1. θ-Al$_{2}$O$_{3}$ in C2/m, +2% biaxial strain in the (001) plane: rigid-ion Morse (force field) mean atomic volume 9.2 Å^3/atom [measured: unstrained Al2O3 (C2/m): volume = 9.37 Å³/atom (diffraction)]
2. ordered Sn$_{0.5}$Si$_{0.5}$C in P$\bar{4}$m2: DFT (PBE) mean atomic volume 13.2 Å^3/atom
3. SiIn in P6$_{3}$mc: PET-MAD-S 1.6 (machine-learned potential) mean atomic volume 26.8 Å^3/atom
4. Al$_{4}$NiRhMo$_{2}$ in R$\bar{3}$m: MACE-MPA-0 (machine-learned potential) mean atomic volume 13.8 Å^3/atom
5. CsCl-type RbCl, +1.2% uniaxial strain along [110]: DFT (PBEsol) mean atomic volume 29.5 Å^3/atom [measured: unstrained RbCl (Fm-3m): volume = 35.63 Å³/atom (diffraction)]
6. ordered HfS$_{0.25}$Se$_{1.75}$ in P3m1, +2% biaxial strain in the (0001) plane: rev-vdW-DF2 mean atomic volume 25.5 Å^3/atom
7. tetragonal BaTiO3 in P4mm, -0.5% uniaxial strain along [001]: DFT (PBEsol) mean atomic volume 12.8 Å^3/atom [measured: unstrained BaTiO3 (P4mm): volume = 12.86 Å³/atom (diffraction)]
8. Ni$_{3}$SSe$_{2}$ in Cmcm: MACE-MPA-0 (machine-learned potential) mean atomic volume 17.0 Å^3/atom
9. cubic SrF2 in Fm-3m, at 6 GPa: r2SCAN meta-GGA mean atomic volume 15.2 Å^3/atom [measured: SrF2 (Fm-3m) at ambient pressure: volume = 16.26 Å³/atom (diffraction)]
10. ordered Sn$_{0.25}$Si$_{0.75}$O$_{2}$ in P2/m, +0.8% biaxial strain in the (001) plane: DFT (PBEsol) mean atomic volume 8.9 Å^3/atom
11. ordered Hg$_{0.5}$Cd$_{0.5}$Se in P3m1: DFT (PBEsol) mean atomic volume 28.6 Å^3/atom
12. CoLi$_{4}$F$_{7}$ in F$\bar{4}$3m, -0.75% biaxial strain in the (001) plane: DFT (PBE) mean atomic volume 12.2 Å^3/atom
13. hexagonal CdS, +0.8% biaxial strain in the (0001) plane: DFT (PBE) mean atomic volume 26.3 Å^3/atom [measured: unstrained CdS (P63mc): volume = 25.12 Å³/atom (diffraction)]
14. Ta$_{2}$O$_{5}$ in Pmmn, +0.75% biaxial strain in the (100) plane: DFT (PBE) mean atomic volume 14.3 Å^3/atom [measured: unstrained Ta2O5 (Pmmm): volume = 12.73 Å³/atom (diffraction)]
15. Sn3Se4Te2 in C2/m, at 1.5 GPa: optB88-vdW mean atomic volume 28.2 Å^3/atom
16. Cd4S3Se in Pm: DFT (PBEsol) mean atomic volume 25.5 Å^3/atom
17. Zr2CSn MAX phase in P63/mmc: MACE-MPA-0 (machine-learned potential) mean atomic volume 17.9 Å^3/atom
18. ordered Al$_{0.5}$Ga$_{0.5}$P$_{0.75}$As$_{0.25}$ in Pm, -1.6% uniaxial strain along [100]: DFT (PBEsol) mean atomic volume 20.7 Å^3/atom
19. ordered InP$_{0.8}$As$_{0.2}$ in I$\bar{4}$m2, -0.75% biaxial strain in the (001) plane: PBE+D4 mean atomic volume 26.2 Å^3/atom
20. hexagonal LaCl3 in P63/m, at 6 GPa: DFT (PBEsol) mean atomic volume 22.6 Å^3/atom
21. L11 PtAg in R-3m: EAM (force field) mean atomic volume 15.3 Å^3/atom
22. GeSi5 in I-4m2: PET-OMat-S (machine-learned potential) mean atomic volume 20.9 Å^3/atom
23. cubic ZrSrO$_{3}$: DFT-LDA mean atomic volume 13.8 Å^3/atom [measured: ZrSrO3 (Pnma): volume = 13.79 Å³/atom (diffraction)]
24. NbIrSi2 in P21/m, at 6 GPa: PET-OMAD-S (machine-learned potential) mean atomic volume 13.8 Å^3/atom
25. NbV$_{2}$TiS$_{8}$ in Cmm2: DFT (PBE) mean atomic volume 18.8 Å^3/atom
26. B$_{2}$Te$_{5}$ in I4/m: DFT-LDA mean atomic volume 25.3 Å^3/atom
27. zincblende MnN, +1% biaxial strain in the (110) plane: r2SCAN meta-GGA mean atomic volume 9.5 Å^3/atom
28. M'-YTaO4 in P2/c: SevenNet-0 (machine-learned potential) mean atomic volume 12.7 Å^3/atom [measured: volume = 12.21 Å³/atom (diffraction)]
29. TiCs$_{2}$Br$_{3}$I$_{3}$ in R3m: SevenNet-l3i5 (machine-learned potential) mean atomic volume 42.0 Å^3/atom
30. FeHgBa$_{2}$S$_{4}$ in P4/mmm, +0.5% biaxial strain in the (110) plane: DFT (PBEsol) mean atomic volume 27.5 Å^3/atom
31. FeNi in R-3m: MACE-MPA-0 (machine-learned potential) mean atomic volume 11.4 Å^3/atom [measured: FeNi (P4/mmm): volume = 11.49 Å³/atom (diffraction)]
32. Ni$_{5}$MnO$_{8}$ in F$\bar{4}$3m: PBE+U mean atomic volume 10.3 Å^3/atom